First-principles data

compound	symmetry	system	expt.	functional	longitudinal speed of sound in a polycrystal [km/s]	transverse speed of sound in a polycrystal [km/s]	elastic Debye temperature [K]
CrTi2HfN4	Cmmm	-	-	PBEsol	8.046	4.736	736.3
Y3SnN	Pm-3m, #221	-	-	PBEsol	5.446	3.244	385.7
WIrCu4	F-43m	-	-	PET-OMAD-S (machine-learned potential)	5.039	2.576	374.0
TiNbCo4	F-43m, #216	-	-	MACE-MPA-0 (machine-learned potential)	5.960	2.854	409.9
LuNi6Se8	Fm-3m, #225	-	-	PET-OMat-S (machine-learned potential)	4.150	1.704	198.2
InGa5P3As3	Pmm2, #25	-	-	r2SCAN	5.412	3.150	369.4
InAl5NAs5	Pmm2	-	-	r2SCAN	5.906	3.328	398.4
titanium nickel tin	F-43m, #216	fixed ZrNiSn cell	unstrained TiNiSn (F-43m): Debye temperature = 417 K (calorimetric, low-temperature specific heat)	SevenNet-0 (machine-learned potential)	4.013	1.882	234.4
Sc2Ni2S7	Fd-3m, #227	-	-	PET-OMAD-S (machine-learned potential)	6.237	2.909	379.9
V4N	Pm-3m, #221	fixed Mn4N cell	-	SevenNet-0 (machine-learned potential)	9.537	3.224	498.7
NiCd3	Pm-3m, #221	-	-	PET-OMat-S (machine-learned potential)	3.515	1.311	168.4
half-Heusler TiCoAs	-	-	-	PET-OMat-S (machine-learned potential)	6.199	3.439	465.6
Ca8Pt	Fm-3m, #225	-	-	PET-OMat-S (machine-learned potential)	3.617	1.973	192.8
TiRh3B	Pm-3m	-	-	PET-MAD-S 1.6 (machine-learned potential)	6.148	3.269	460.1
MnSTe	F-43m, #216	-	-	r2SCAN	4.317	2.405	297.2
calcium hexaboride	Pm-3m, #221	-	Debye temperature = 700 K (diffraction, x-ray)	PET-MAD-S 1.6 (machine-learned potential)	10.25	6.059	926.0
LiZrRhSi	F-43m	-	-	MACE-MPA-0+D3(BJ) (machine-learned potential)	7.026	3.566	491.4
MoAlF6	Fm-3m	-	-	MACE-MPA-0 (machine-learned potential)	7.009	3.636	491.0
Re3Si	Fm-3m	-	-	MACE-MPA-0 (machine-learned potential)	5.325	2.008	279.9
L12 PdCu3	Pm-3m, #221	-	PdCu3 (disordered fcc (A1), Fm-3m): Debye temperature = 323 K (calorimetric)	HSE12s	4.338	1.983	283.7
cubic NaTaO3	Pm-3m	-	-	PET-OMat-S (machine-learned potential)	7.141	4.055	576.7
NbRu2Mg	Fm-3m, #225	-	-	PET-OMat-S (machine-learned potential)	5.665	2.822	378.6
Lu3TlC	Pm-3m, #221	-	-	PET-OMat-S (machine-learned potential)	4.078	2.611	305.5
GaAlBP3	Cm, #8	-	-	PBEsol	7.678	4.501	577.5